First-principles data

ZrVN2 (space group R-3m) by MACE-MPA-0 (machine-learned potential) → shear modulus (VRH average) 98.84 GPa, VRH Young's modulus 258.4 GPa, elastic constant C11 343.8 GPa, elastic constant C12 153.7 GPa, elastic constant C13 161.5 GPa, elastic constant C33 367.8 GPa
MnP-type NiSi (space group Pnma), +2% biaxial strain in the (001) plane by GFN1-xTB (tight binding) (remark: doubtful: it relaxed to a cell whose proportions differ from the given one's by over 8%; without LO-TO splitting) → highest-frequency Γ mode without LO–TO splitting 278 1/cm; vs lab value: NiSi (Pnma): highest zone-centre phonon 398 cm⁻¹ (film, Raman scattering at room temperature)
YGaAlN3 (space group Imm2), +2.4% equibiaxial strain in (001) by PBEsol → maximum first-shell Y–neighbour separation r_max 2.352 Å, perpendicular strain ε⊥ along the (001) normal -1.059 %
In3PAs2 (space group I-4m2) by LDA → density ρ 5.469 g/cm3, nearest-neighbor distance averaged over all atoms 2.575 Å, a 4.225 Å, length of lattice vector c 17.87 Å, average distance from the In site to its 4 nearest neighbors 2.585 Å
Li3SeS2 (space group P4/mmm) by r2SCAN → calculated electronic band gap 0.0 eV
InPS4 (space group I-4), +3% uniaxial deformation along [001] by PBE → E_strain 1.167 meV/atom, stress along the uniaxial loading direction (positive for tension) 0.480 GPa
HfZrSi2O8 (space group Amm2) by SCAN → direction-averaged hole mass mh (harmonic mean) 1.485 mₑ
B20 cobalt monosilicide by AM05 → polycrystalline longitudinal elastic wave velocity vl 7.945 km/s, vt (polycrystal) 4.468 km/s, elastic Debye temperature θD 675.3 K; vs lab value: Debye temperature 625 K (single crystal, from elastic constants, from measured low-temperature elastic constants)
CdHg2S3 (space group C222) by PBEsol → volume 26 Å^3/atom
Ga6P5As (space group Pmm2) by HSE06@PBE → calculated electronic band gap 2.1 eV
Fe2Ta4S5Se5 (space group Cm), moments aligned ferromagnetically by PBE+D3(BJ) → net magnetization 0.1 Bohr magnetons per atom
Fe4GeSi3 (space group R3), biaxially strained by +2% in the (0001) plane, cell otherwise fixed by MACE-MPA-0 (machine-learned potential) → E_strain 11.09 meV/atom, avg. in-plane stress (+ = tension) 7.402 GPa
AgSrAsS3 (space group Cc) by PW91 (remark: doubtful) → direction-averaged hole mass mh (harmonic mean) 2.138 mₑ
PdAuSn8 (space group C222), -0.75% equibiaxial strain in (001) by PET-OMat-S (machine-learned potential) → volume 25 Å^3/atom
R-phase bismuth ferrite by PBE → volume 13 Å^3/atom; vs lab value: volume 12.48 Å³/atom (diffraction)
Pb2SSe (space group P-1) by PBEsol (remark: doubtful: it relaxed to a cell whose proportions differ from the given one's by over 8%) → E_f -0.5 eV/atom
InGaAlAs3 (space group Cm) by SevenNet-l3i5 (machine-learned potential) (remark: without LO-TO splitting) → highest-frequency Γ mode without LO–TO splitting 326 1/cm
Cd2Zn3Se4Te (space group Imm2) by HSEsol → calculated smallest valence-to-conduction band gap at the same k-point 1.274 eV
potassium trifluorostannate(II) (space group Pm-3m) by PBE → volume 21 Å^3/atom; vs lab value: KSnF3 (P-1): volume 19.00 Å³/atom (293 K, diffraction)
TaVS5 (space group I4mm), P = 3 GPa by PET-OMat-S (machine-learned potential) → volume 30 Å^3/atom
LaBiFe2O6 (space group R3) by PET-OMat-S (machine-learned potential) → frequency of the lowest Γ-point optical mode (negative values denote imaginary frequencies) 91.69 1/cm
sodium chromite (space group C2/m), at the lattice parameters of CuCrO2 by PBEsol → net magnetization 0.0 Bohr magnetons per atom
KMgNiF6 (space group Imma) by PBE+U → a 7.146 Å, cell length b 7.352 Å, length of lattice vector c 10.20 Å
tungsten disulfide (space group P6_3/mmc), +3% equibiaxial strain in (0001) by r2SCAN+D3(BJ)-ATM → frequency of the lowest Γ-point optical mode (negative values denote imaginary frequencies) 22.68 1/cm, mean high-frequency relative permittivity 11.18; vs lab value: unstrained WS2 (3R, R3m): electronic permittivity 19 (in the basal plane, 298 K, derived from reflectance at 0.83 um)
CdZn5Se3Te3 (space group P3m1) by Stillinger-Weber (force field) → shear modulus (VRH average) 27.98 GPa, VRH Young's modulus 73.75 GPa, elastic constant C11 113.3 GPa, elastic constant C12 53.95 GPa, elastic constant C13 43.07 GPa, elastic constant C33 103.2 GPa
Ba2CrAsO6 (space group Fm-3m) by PBE+U → largest local magnetic moment (spin contribution) 2.890 Bohr magnetons
SnBi (space group Cmce), -2.25% uniaxial deformation along [010] by revTPSS → DOS near EF (about ±0.2 eV) 0.541 states/eV per atom
HfPd2 (space group I4/mmm), +1.6% biaxial strain in the (001) plane by PBE → DOS near EF (about ±0.2 eV) 0.602 states/eV per atom, mean magnitude of the group velocity on the Fermi surface 4.215 10⁵ m/s, E_strain 6.023 meV/atom, avg. in-plane stress (+ = tension) 3.800 GPa
zincblende aluminum arsenide (space group F-43m), +1.5% strain along [111], no Poisson relaxation by WC → direction-averaged hole mass mh (harmonic mean) 0.223 mₑ
wurtzite indium arsenide (space group P6_3mc), P = 2 GPa by HSE06 → calculated electronic band gap 0.4 eV; vs lab value: InAs (wurtzite, P63mc): band gap 0.48 eV (nanostructure, 10 K, polarized photocurrent spectroscopy)
CoPd2Ni (space group Pmm2) by PBE → volume 13 Å^3/atom
CoNiAl2 (space group Cmmm), +1% biaxial strain in the (001) plane by WC → calculated electronic band gap 0.0 eV